DFT results

Calculations on La2AsSe (space group C2/c, monoclinic) with PBEsol yield a ΔHf of -1.83 eV atom⁻¹. Calculations on Ge3Si (space group P21/m, monoclinic) (biaxially strained by -1% in the (001) plane) with HSE06 yield a calculated energy band gap of 0.49 eV. As measured, Ba0.25Sr0.75TiO3 (alloy, Pm-3m) has a band gap of 3.4 eV (film, UV-vis spectrophotometry). Calculations on BaSr3Ti4O12 (space group Amm2, orthorhombic) (keeping the BaSr3Zr4O12 lattice) with r2SCAN yield a calculated direct band gap of 2.134 eV. Calculations on BaAu2F12 (space group P-4m2, tetragonal) with PET-MAD-S 1.6+D3(BJ) (machine-learned potential) yield a K0 of 18 GPa. Calculations on HfTaV2O6 (space group R3, rhombohedral) with v2-sregTM yield a calculated energy band gap of 0.00 eV. Calculations on Ba2AuP (space group R3m, rhombohedral) with WC yield a lowest zone-center optical phonon frequency (negative if imaginary) of 63.27 cm⁻¹. Experimentally, TiFe2Al (phase not stated) has a saturation moment per atom of 0.0275 μB (4.2 K). With HSE06, we obtain for TiFe2Al (space group P4/mmm, tetragonal) a magnetic moment of 0.02 μB per atom. With PET-OMat-S (machine-learned potential), we obtain for La4PTe3 (space group I4/mmm, tetragonal) a cell volume per atom of 32.6 A^3/atom. With PBEsol, we obtain for Pb4ZnSe3Te2 (space group R-3m, rhombohedral) a cell volume per atom of 28.0 A^3/atom. With HSE06, we obtain for In3VO7 (space group R3m, rhombohedral) (biaxially strained by +1% in the (0001) plane) a calculated energy band gap of 4.22 eV. With r2SCAN, we obtain for Ti3IrPd2Ge2Si (space group Amm2, orthorhombic) a 589 nm reflectivity of 48.65 %, a refractive index at 589 nm of 3.484, an extinction coefficient k at 589 nm of 2.652, a refractive index at 193 nm of 1.677 and an extinction coefficient k at 193 nm of 2.087. With PBEsol+D3(BJ), we obtain for Rb2Cu2STe (space group Amm2, orthorhombic) an electron band mass of 0.37 mₑ. With r2SCAN+rVV10, we obtain for HfZr4Se5Te5 (space group P3m1) a cell volume per atom of 28.4 A^3/atom. With HSE06, we obtain for MnNi5Ga6 (space group Immm) (+2% biaxial strain in the (001) plane) (remark: not the ground state; doubtful: it relaxed to a cell whose proportions differ from the given one's by over 8%) a magnetic moment of 0.37 μB per atom. With HSE06, we obtain for MgCd4S2Se3 (space group R3m) a calculated direct band gap of 1.824 eV. With BEEF-vdW, we obtain for SrSc4Ga5 (space group P4/mmm, tetragonal) a cell volume per atom of 20.8 A^3/atom.